First-principles data

Calculations on the CuO (10-10) surface (P6_3mc) (8.0-Å-thick slab) with MACE-MPA-0 (machine-learned potential) yield a surface energy of 0.49 J/m².
With PBE, we obtain for neutral Cu at an interstitial site in GaF3 (R-3c) (supercell size: 32 atoms) (remark: doubtful) a net spin moment of the cell of 0.291 μB and a largest spin moment on one atom of 0.007 μB.
Calculations on a neutral Ge vacancy (site 1 of 2) in ordered Ge2.5Si0.5N4 (I-4) (28-atom cell, chemical potentials of the pure elements) with WC (remark: doubtful: it includes the strain energy of another functional's geometry) yield a formation energy of 8.05 eV.
With LDA, we obtain for a neutral B vacancy in WB (C2/c) (supercell size: 32 atoms) a density of states within about 0.4 eV of the Fermi level of 0.315 states/eV per atom.
Calculations on a Ge-on-Sb substitution in A15 Nb3Sb (1/8 substitution) with PBEsol yield a substitution energy of 0.08 eV.
With LDA, we obtain for FeCoSn2 (P6/mmm) a density of states within about 0.4 eV of the Fermi level of 1.002 states/eV per atom, a spin polarisation near the Fermi level of -20.37 % and a largest spin moment on one atom of 1.749 μB.
With r²SCAN, we obtain for rocksalt NbC a volume of 11.3 Å³ per atom. In the lab, it shows a volume of 11.16 Å³/atom (diffraction).
Calculations on TiWSe2Te2 (P-6m2) with optB88-vdW yield a density of states within about 0.4 eV of the Fermi level of 0.479 states/eV per atom.
With rSCAN, we obtain for the CuPt-ordered In0.5Ga0.5P (11-20) surface (R3m) (8.0-Å-thick slab) an electron affinity of 4.04 eV.
With PBE, we obtain for ordered Hf0.5Ti0.5S2 (Pc) a calculated band gap of 0.56 eV.
Calculations on a sheet of Hf4ZrS10 with HSE06 yield a calculated widest gap near the Fermi level of 1.970 eV and a calculated gap between filled and empty levels of 1.970 eV.
With PBE, we obtain for the VTaN2 (100) surface (Imm2) (8.6-Å-thick slab) a mean distance to the nearest neighbour of 2.070 Å, a distance between the film's outermost nuclei of 7.108 Å and a shortest distance between two atoms of 1.968 Å.
With PBEsol, we obtain for Al8AsP7 (P3m1) a hole mass (harmonic mean over directions) of 0.410 m_e and an energy of mixing from AlAs and AlP in the P63mc structure of 2.397 meV/atom.
With LDA, we obtain for Cs2CuF6 (Fm-3m) a largest spin moment on one atom of 0.433 μB.
With PBEsol, we obtain for ordered K0.5Na0.5H (P4/mmm) a shear modulus (Hill average) of 13.82 GPa, a Young's modulus (Hill average) of 33.05 GPa, an energy of mixing from NaH and KH in the Fm-3m structure of 51.62 meV/atom, a Poisson's ratio (Hill average) of 0.196, a longitudinal speed of sound in a polycrystal of 5.007 km/s and a transverse speed of sound in a polycrystal of 3.080 km/s.
Calculations on the GaAlO3 (11-20) surface (R3c) (4.9-Å-thick slab) with WC yield a calculated band gap of 2.07 eV. In experiments on GaAlO3 (alloy, R-3c), the band gap is 6.45 eV (film, XPS energy-loss onset).
With HSE06@PBE, we obtain for the cubic CdSe (110) surface (F-43m) (8.8-Å-thick slab) a calculated band gap of 2.06 eV. As measured, bulk CdSe (sphalerite, F-43m) has a band gap of 1.7 eV (300 K, direct).
Calculations on ZnSiCS (R3m) with PBEsol yield a bulk modulus of 137 GPa.
With HSE06@PBE, we obtain for the ZnCdSrAs2 (11-20) surface (P3m1) (4.3-Å-thick slab) a calculated band gap of 1.67 eV.
With r²SCAN, we obtain for the B6As (0001) surface (R-3m) (7.9-Å-thick slab) a calculated band gap of 1.49 eV. In the lab, bulk B6As (R-3m) shows a band gap of 3.37 eV (294 K, photoluminescence).
Calculations on the PdPt (110) surface (I4_1/amd) (9.8-Å-thick slab) with rev-vdW-DF2 yield a work function of 5.26 eV.
With HSE06@PBE, we obtain for a sheet of PbSnO2 (P21/m) (2 layers) an ionization energy of 4.71 eV.
With SevenNet-0 (machine-learned potential), we obtain for TaNbSe8 (P422) an elastic constant C44 of 9.41 GPa and a highest zone-centre vibration of the computed cell of 172.6 cm⁻¹.
Calculations on a C-on-N substitution (site 1 of 3) in Sc3Y2N5 (Immm) (10% C doping) with PBE (remark: doubtful) yield a net spin moment of the cell of 0.474 μB and a largest spin moment on one atom of 0.124 μB.
With PBE, we obtain for a neutral Te-on-Mo antisite defect (next to 2 Mo, 1 Se and 5 Te) in a sheet of ordered MoS0.25Se0.25Te1.5 (24-atom cell, chemical potentials of the pure elements) (remark: doubtful: it includes the strain energy of another functional's geometry) a formation energy of 3.06 eV.
With PET-OMat-S+D3(BJ) (machine-learned potential), we obtain for a neutral Te vacancy in ordered ZnTe0.5Se0.5 (P-4m2) (32-atom cell, chemical potentials of the pure elements) a formation energy of 2.88 eV.
Calculations on the ordered Ga0.25Al0.75As (11-20) surface (P-3m1) (3.7-Å-thick slab) with PBEsol yield a work function of 5.53 eV.
With PET-MAD-S 1.6 (machine-learned potential), we obtain for ordered W0.5Mo0.5SO (Cmmm) (remark: doubtful: the cell and its end members may not have kept one structure) an energy of mixing from WMoO4 and WMoS4 in the Cmmm structure of 170.7 meV/atom.
Calculations on an Y-on-Sr substitution in HfSrP2 (R-3m) (1/7 substitution) with r²SCAN yield a density of states within about 0.4 eV of the Fermi level of 0.136 states/eV per atom.
With PBE, we obtain for the Mo2W (10-10) surface (P-3m1) (11.5-Å-thick slab) (remark: doubtful: it includes the strain energy of another functional's geometry) a surface energy of 3.00 J/m².
With LDA, we obtain for the (100) surface of Cd2SSe (Pmn21) (6.2 Å film) a mean distance to the nearest neighbour of 2.478 Å, a distance between the film's outermost nuclei of 4.593 Å and a shortest distance between two atoms of 2.422 Å.
With r²SCAN, we obtain for ordered YTa0.5Nb0.5O4 (P2) a density of 6.542 g/cm³, a mean distance to the nearest neighbour of 1.974 Å, a lattice constant a of 5.115 Å, a lattice constant b of 5.447 Å, a lattice constant c of 5.311 Å and a β of the conventional cell of 96.14 °.